Simulation summary

compound; space group; system; theory; remark; result; experimental value
tetragonal HfTaNb2C4 (hafnium tantalum niobium carbide); #123; -; MACE-MPA-0 (machine-learned potential); -; "shear modulus (Hill average) 205.1 GPa; Young's modulus (Hill average) 509.2 GPa; elastic constant C11 677.4 GPa; elastic constant C12 156.6 GPa; elastic constant C13 154.3 GPa; elastic constant C33 666.4 GPa"; -
rhombohedral AlF3; -; -; DFT (LDA); -; calculated band gap 7.61 eV; band gap = 11.0 eV (approximate value)
cubic KTaO3 (potassium tantalum oxide); #221; -4.5% [001] uniaxial strain; DFT-PBEsol; -; "energy relative to the unstrained cell 41.55 meV/atom; uniaxial stress, positive in tension -24.60 GPa"; -
ZrWAl6; P4/mmm; -; DFT-r2SCAN; -; lowest optical phonon at the zone centre (negative if imaginary) 124.8 cm⁻¹; -
tetragonal Y2PS; #123; -; DFT (LDA); -; volume 20.6 Å³/atom; -
Ta2IrCu; I4/mmm; -; DFT-PBEsol; -; "density of states within about 0.2 eV of the Fermi level 0.745 states/eV per atom; mean Fermi velocity 4.494 10⁵ m/s; shear modulus (Hill average) 74.96 GPa; Young's modulus (Hill average) 204.1 GPa; elastic constant C11 280.0 GPa; elastic constant C12 237.9 GPa"; -
hexagonal La2O3; #164; at 2.5 GPa; DFT (LDA); -; calculated band gap 3.71 eV; La2O3 (P-3m1) at ambient pressure: band gap = 6.0 eV (approximate)
hexagonal CoTe (cobalt telluride); #194; -; DFT (LDA); doubtful; density of states within about 0.2 eV of the Fermi level 0.755 states/eV per atom; -
Li2CN2; I4/mmm; -1% uniaxial strain along [001]; HSE06@PBE; -; calculated band gap 4.82 eV; -
hexagonal Be; #194; at 4.5 GPa; r²SCAN+D4; -; volume 7.6 Å³/atom; Be (P63/mmc) at ambient pressure: volume = 8.11 Å³/atom (diffraction)
rhombohedral ordered Sc0.5Al0.5N; #160; -; DFT-PBEsol; -; mean electron mass 1.76 m_e; -
cubic Cs2TiCl6 (cesium titanium chloride); #225; -; DFT-PBEsol; -; volume 29.4 Å³/atom; volume = 29.64 Å³/atom (diffraction)